| Formula | Space group | Method | Remark | Calculated energy band gap [eV] | expt. |
|---|---|---|---|---|---|
| CsErZnSe3 | Cmcm | HSEsol | 4f levels left out | 3.0 | optical gap = 2.56 eV (for the face normal to the 10.9 Å axis, at an unstated temperature, by optical absorption, on a single crystal) |